Formula & Space group & observed & Theory & Result \\
\hline
Rb$_{2}$KPbF$_{8}$ & P2/m, monoclinic & - & HSE & largest unsigned sphere-projected magnetic moment among fluorine sites 0.48 μB \\
NaAl$_{2}$WO$_{6}$ & C2/c, monoclinic & - & HSE & largest unsigned sphere-projected magnetic moment among tungsten sites 0.41 μB \\
SrLaOsO6 & P-31c & - & HSE & largest unsigned sphere-projected magnetic moment among osmium sites 0.43 μB \\
ZnIrTaO$_{6}$ & P4$_{2}$nm, tetragonal & - & HSE & largest unsigned sphere-projected magnetic moment among iridium sites 0.85 μB; largest unsigned sphere-projected magnetic moment among oxygen sites 0.16 μB \\
C$_{8}$H$_{8}$Br$_{2}$N$_{4}$O$_{2}$Re & C2/c, monoclinic & - & HSE & largest unsigned sphere-projected magnetic moment among rhenium sites 0.36 μB \\
Mg$_{2}$MnTeO$_{6}$ & R3, rhombohedral & - & HSE & largest unsigned sphere-projected magnetic moment among manganese sites 4.17 μB \\
MoF4 & P1 & - & HSE & largest unsigned sphere-projected magnetic moment among molybdenum sites 1.00 μB \\
MgIn$_{2}$VO$_{6}$ & P1, triclinic & - & HSE & largest unsigned sphere-projected magnetic moment among vanadium sites 0.77 μB \\
LiY5Mo2O12 & Cm & - & HSE & largest unsigned sphere-projected magnetic moment among molybdenum sites 0.76 μB \\
Ba$_{2}$FeAs$_{2}$O$_{6}$ & C2/m, monoclinic & - & HSE & largest unsigned sphere-projected magnetic moment among iron sites 3.45 μB \\
MnIn2Br6Cl2 & C2/m & - & HSE & largest unsigned sphere-projected magnetic moment among manganese sites 4.51 μB \\
Ba2CaF8 & C2/m & - & HSE & largest unsigned sphere-projected magnetic moment among fluorine sites 0.42 μB \\
NiRuP$_{4}$ & P2/m, monoclinic & - & HSE & largest unsigned sphere-projected magnetic moment among ruthenium sites 0.33 μB \\
TiBr2F & Immm & - & HSE & largest unsigned sphere-projected magnetic moment among titanium sites 0.68 μB \\
K2IrCl6 & Fm-3m & ordered moment = 0.8 μB (for Ir) & HSE & largest unsigned sphere-projected magnetic moment among iridium sites 0.61 μB \\
Ni$_{2}$InTaO$_{6}$ & R3, rhombohedral & - & HSE & largest unsigned sphere-projected magnetic moment among nickel sites 1.70 μB \\
Ca$_{2}$BiNiO$_{6}$ & P2$_{1}$/m, monoclinic & - & HSE & largest unsigned sphere-projected magnetic moment among nickel sites 1.21 μB; largest unsigned sphere-projected magnetic moment among oxygen sites 0.24 μB \\
ScAlCr2O6 & R3 & - & HSE & largest unsigned sphere-projected magnetic moment among chromium sites 2.48 μB \\
Fe$_{2}$Ti$_{3}$Nb(PO$_{4}$)$_{6}$ & P1, triclinic & - & HSE & largest unsigned sphere-projected magnetic moment among iron sites 3.52 μB; largest unsigned sphere-projected magnetic moment among titanium sites 0.69 μB; largest unsigned sphere-projected magnetic moment among niobium sites 0.41 μB \\
KFeMo2O8 & P-3m1 & - & HSE & largest unsigned sphere-projected magnetic moment among iron sites 4.08 μB \\
Fr$_{2}$KMoCl$_{6}$ & Fm$\bar{3}$m, cubic & - & HSE & largest unsigned sphere-projected magnetic moment among molybdenum sites 2.10 μB \\
SrCu2(BO3)2 & I-42m & - & HSE & largest unsigned sphere-projected magnetic moment among copper sites 0.73 μB \\
Cs$_{2}$RbAs$_{2}$ & C2/c, monoclinic & - & HSE & largest unsigned sphere-projected magnetic moment among arsenic sites 0.15 μB \\
CsMnMoCl$_{6}$ & P312, trigonal & - & HSE & largest unsigned sphere-projected magnetic moment among manganese sites 4.51 μB; largest unsigned sphere-projected magnetic moment among molybdenum sites 2.13 μB \\
CsFeGaF$_{6}$ & Imma, orthorhombic & - & HSE & largest unsigned sphere-projected magnetic moment among iron sites 3.46 μB \\
Ag$_{4}$MnCl$_{6}$F & F$\bar{4}$3m, cubic & - & HSE & largest unsigned sphere-projected magnetic moment among manganese sites 4.19 μB \\
RbMnVI$_{6}$ & C2, monoclinic & - & HSE & largest unsigned sphere-projected magnetic moment among manganese sites 4.61 μB; largest unsigned sphere-projected magnetic moment among vanadium sites 1.99 μB \\
Ba$_{4}$FeTaO$_{8}$ & Cmmm, orthorhombic & - & HSE & largest unsigned sphere-projected magnetic moment among iron sites 4.04 μB; largest unsigned sphere-projected magnetic moment among oxygen sites 0.15 μB \\
ordered CoAs$_{0.5}$P$_{0.5}$ & P2$_{1}$/m, monoclinic & - & HSE & largest unsigned sphere-projected magnetic moment among cobalt sites 0.86 μB \\
AuCrO$_{2}$ & R$\bar{3}$m, rhombohedral & - & HSE & largest unsigned sphere-projected magnetic moment among chromium sites 2.50 μB \\
Cs(BF$_{4}$)$_{2}$ & C2/m, monoclinic & - & HSE & largest unsigned sphere-projected magnetic moment among fluorine sites 0.40 μB \\
GaV$_{3}$O$_{8}$ & Cm, monoclinic & - & HSE & largest unsigned sphere-projected magnetic moment among vanadium sites 0.81 μB \\